Formula	Symmetry	Case	Method	Remark	V/N [A^3/atom]	lab value
MgSc2GeN4	I-42m	-	MACE-MPA-0 (machine-learned potential)	-	13.5	-
Al8P5As3	Amm2	Amm2 configuration, 54% heteroatomic pairs	SOGGA11	-	21.2	-
bcc elemental iron	-	spin-parallel state	AM05	-	10.8	Fe (Im-3m): volume 11.84 Å³/atom (diffraction)
InHf2Ge	P4/mmm	-	DFT-PBEsol	-	19.3	-
ZnSc3O	Cmcm	-	MACE-MPA-0 (machine-learned potential)	-	16.9	-
SnRhCuSe4	Imma	-	DFT-r2SCAN	-	21.8	-
ZrMoS2Te2	P3m1	-	rev-vdW-DF2	-	23.5	-
Ag2Te2S	C2/m	+1.5% uniaxial strain along [010]	PET-OMat-S (machine-learned potential)	-	28.0	-
Mn7Ru	I4/mmm	-	DFT-r2SCAN	not the ground state; doubtful	10.9	-
Bi2YLi3	P-3m1	-	DFT-PBEsol	-	21.9	-
Si3As4	P-43m	-	DFT-r2SCAN	-	21.6	-
hexagonal gadolinium sesquioxide	P-3m1	+0.8% equibiaxial strain in (11-20)	DFT-PBEsol	-	14.0	unstrained Gd2O3 (Ia-3): volume 15.70 Å³/atom (diffraction)
BaZnSi	P63/mmc	-1.2% biaxial strain in the (10-10) plane	DFT-r2SCAN	-	26.4	unstrained BaZnSi (P63/mmc): volume 26.90 Å³/atom (diffraction)
Bi2STeH2	P-3m1	-	WC	-	19.2	-
Mn2CuGeO6	R3	-	DFT-r2SCAN	-	9.9	-
MnCo2Ge	Fm-3m	+3% biaxial strain in the (001) plane	MS-PBEl	-	11.8	-
ScPt6Ag	P4/mmm	-	r2SCAN-L	-	16.1	-
Fe3TiHfAs2	R3m	-	DFT-r2SCAN	-	13.5	-
In2Au8Sb	C2/m	-	SevenNet-0 (machine-learned potential)	-	20.7	-
Pb2Y2ZnW2O12	R-3	+0.5% biaxial strain in the (0001) plane	DFT-PBEsol	-	12.5	-
InN (indium mononitride)	P42/mnm	-	TM	-	16.4	InN (P63mc): volume 15.39 Å³/atom (diffraction)
Rh3IrZr2	R-3m	-	DFT-PBEsol	-	16.2	-
Ga5Mn2	P4/mbm	-	DFT-r2SCAN	doubtful	14.9	volume 15.19 Å³/atom (293 K, diffraction)
Zr2Hf2S7Se	P3m1	uniaxially strained by +2% along [0001]	r2SCAN+D3(BJ)	-	23.2	-
O (oxygen)	Cmcm	input structure in space group P-1	r2SCAN+D3(BJ)	-	11.6	-
InMg2SrGe	I4mm	-	DFT-r2SCAN	-	25.5	-
Al2MoTa2W3	Pm	-	DFT-HSE06	-	15.8	-
TlCaO6I	P312	-	r2SCAN-L	-	14.2	-
MnCd2Bi3S6	C2/m	-	DFT-PBEsol	not the ground state	23.6	-
GeTiSe3	R-3	at 1.5 GPa	r2SCAN+D3(BJ)	-	21.8	-
Ag2SbGaTe4	Aem2	-	DFT-r2SCAN	-	34.0	-
Ti2CoSi2	P4/mbm	-	DFT-PBEsol	-	13.4	-